Computed values

GLLB-SC gives ZnCd3SSe3 (space group Pm) (+1.6% biaxial strain in the (001) plane) a calculated band gap of 1.38 eV.

SCAN gives Co2Ni2SiGe (space group Pm) (+1.5% uniaxial strain along [001]) a calculated band gap of 0.00 eV.

As measured, GaP0.75As0.25 (alloy, F-43m) has a band gap of 2.12 eV (300 K, indirect, single-crystal epitaxial film, optical measurement). HSE06 gives Ga4P3As (space group Amm2) a calculated band gap of 2.06 eV.

optB88-vdW predicts that Nb2ZrHf3N6 (space group P3m1) (+2.4% biaxial strain in the (0001) plane, other dimensions held) has a calculated band gap of 0.00 eV.

PBE gives SnMn3 (space group P63/mmc) (+1% biaxial strain in the (0001) plane, other dimensions held) a calculated band gap of 0.00 eV.

PBE+D3 predicts that Sn3Si (space group P3m1) (-1% biaxial strain in the (0001) plane) has a calculated band gap of 0.00 eV.

r2SCAN predicts that a sheet of CuBr has a calculated band gap of 2.01 eV.

PBEsol gives SnGe3SSe3 (space group Pm) a calculated band gap of 0.56 eV.

PBEsol gives Ge3Si (space group P3m1) (+3.6% uniaxial strain along [11-20]) a calculated band gap of 0.00 eV.

PBE0@PBE predicts that MgH2MoO5 (space group P-1) has a calculated band gap of 6.58 eV.

r2SCAN+SOC gives Zr8Mo4CN3 (space group P-3m1) (at 4 GPa) a calculated band gap of 0.00 eV.

As measured, BeS (F-43m) has a band gap of 5.5 eV. PBE gives beryllium monosulfide (space group P42/mnm) a calculated band gap of 4.68 eV.

r2SCAN predicts that Be5CdO6 (space group Cm) (on the lattice of Be5ZnO6) has a calculated band gap of 4.19 eV.

LDA gives Ni3PdCo3Fe (space group P-4m2) (+2.4% uniaxial strain along [001]) a calculated band gap of 0.00 eV.

HSE06 predicts that a two-dimensional crystal of Bi2As2SeS3Te2 has a calculated band gap of 1.26 eV.

In the lab, MoSSe (P3m1) shows an optical gap of 1.78 eV (film, 1 layer, 0 K, photoluminescence of the neutral exciton). HSE06@PBE predicts that MoSSe (space group P-6m2) (-0.8% uniaxial strain along [1-100]) has a calculated band gap of 1.20 eV.

HSE06@PBE gives W2Se3Te (space group P-3m1) (+5.4% shear strain between [1-100] and [11-20]) a calculated band gap of 1.06 eV.

In the lab, Ga0.5In0.5P (alloy, F-43m) shows a band gap of 1.9 eV (298 K, direct, random alloy (disordered Ga/In)). PBE+D3(BJ) gives GaInP2 (space group P3m1) a calculated band gap of 0.68 eV.

HSE06@PBE gives In2SeS (space group Pm) (-2% uniaxial strain along [100]) a calculated band gap of 1.30 eV.

In experiments on GeO2 (P3121), the band gap is 6.6 eV (hexagonal, quartz type). HSEsol gives alpha-quartz GeO2 (space group P3121) a calculated band gap of 5.43 eV.

In experiments on Pb2Rh (I4/mcm), the band gap is 0 eV (C16, a metal, no gap). LDA gives Pb2Rh (space group I4/mcm) a calculated band gap of 0.00 eV.

Experimentally, SrTiO3 (Pm-3m) has a band gap of 3.2 eV (298 K). HSE06 predicts that strontium titanium trioxide (space group R3m) has a calculated band gap of 3.39 eV.

HSE06@PBE predicts that ZnMg3S2Se2 (space group I4/mmm) has a calculated band gap of 0.95 eV.

Measurements on Sc2S3 (Fddd) find a band gap of 2.8 eV. PBE0 gives discandium trisulfide (space group C2/m) a calculated band gap of 2.67 eV.